First-principles data

Task: estimate the HSE06@PBE result for ordered InSe₀.₅S₀.₅ (P3m1).
Answer: calculated bandgap 1.09 eV

Q: What does HSE06 hybrid DFT give for Ba2TiZrO6 (P4/mmm)?
A: The calculated bandgap is 3.72 eV.
As measured, Ba2TiZrO6 (alloy, Pm-3m) has a band gap of 3.3 eV (diffuse reflectance).

Q: What does DFT-LDA give for Co₂NiSi₂Ti (P2₁/c) (shear strain of +1.2% between the [100] and [010] directions)?
A: The calculated bandgap is 0.00 eV.

Task: estimate the GW (G0W0@PBE) result for Ga3AlPAs3 (Amm2).
Answer: calculated bandgap 1.43 eV

Task: estimate the rSCAN result for GeNiSiTi (Pm).
Answer: calculated bandgap 0.00 eV

Q: What does DFT-LDA give for ordered Ge₀.₂Si₀.₈C (P3m1)?
A: The calculated bandgap is 1.43 eV.

Task: estimate the DFT-LDA result for AsBi₂In₂Lu (P-6m2) (at 1.5 GPa).
Answer: calculated bandgap 0.00 eV

Task: estimate the PBE0+D3(BJ)-ATM result for HgMg₃STe₃ (Pmm2).
Answer: calculated bandgap 2.62 eV

Task: estimate the HSE06 hybrid DFT result for GePSbZn (I2₁2₁2₁) (remark: doubtful: the step to a band edge, which was taken from another method's bands, may not hold here).
Answer: calculated bandgap 0.73 eV

Task: estimate the HSE06 hybrid DFT result for a 2D form of ClInO (+1.2% in-plane biaxial strain).
Answer: calculated bandgap 3.90 eV

Task: estimate the revPBE+D3(BJ) result for AgLaZn (P-6m2) (ε_[11-20] = +1%, uniaxial).
Answer: calculated bandgap 0.00 eV

Q: What does DFT (PBE) give for HfZr4O10 (I4/m)?
A: The calculated bandgap is 3.37 eV.